DFT results

CO2 (P42/mnm) by HSE06+D3 → elastic stiffness coefficient c33 10.82 GPa, elastic stiffness coefficient c44 6.39 GPa, polycrystalline Poisson's ratio ν (Hill average) 0.296; vs observed: CO2 (Pa-3): Poisson's ratio 0.26 (80 K)